Within rev-vdW-DF2, 1T-PtTe2 is found to have a density of 9.934 g/cm³, a mean distance to the nearest neighbour of 2.721 Å, a lattice constant a of 4.071 Å, a lattice constant c of 5.244 Å and a mean distance from the Pt site to its 6 nearest neighbours of 2.721 Å. In experiments on it, the density is 10.16 g/cm³ (moncheite) and a = 4.025, c = 5.224 Å (trigonal 1T (CdI2 type), single crystal, X-ray diffraction).

In3P2As in #119 was studied in LDA (remark: doubtful: the gap is so narrow that the bands may be inverted), where its mean electron effective mass equals 0.02 m_e.

Ca3HfTiO7 in #107 was studied in PBEsol, where its volume equals 12.9 Å³/atom.

Ga3AlAs4 in R3m (+1.5% uniaxial strain along [1-100]) was studied in PBEsol, where its hole mass (harmonic mean over directions) equals 0.090 m_e, its energy relative to the unstrained cell equals 1.674 meV/atom and its uniaxial stress, positive in tension equals 1.647 GPa.

TiWCO in R3m was studied in WC, where its calculated band gap equals 0.00 eV.

ZrSiSe4 in P-4m2 (at 1 GPa) was studied in PBE, where its density of states within about 0.2 eV of the Fermi level equals 0.172 states/eV per atom.

Within PBE, WPBi in #31 is found to have a density of states within about 0.2 eV of the Fermi level of 0.553 states/eV per atom.

ordered GaP0.8As0.2 in #82 was studied in HSE06, where its calculated smallest direct gap equals 2.571 eV. When GaP0.8As0.2 (alloy, F-43m) is measured, the smallest direct gap is 2.44 eV (polycrystal, 1e+17 carriers per cm³, 300 K, electroreflectance).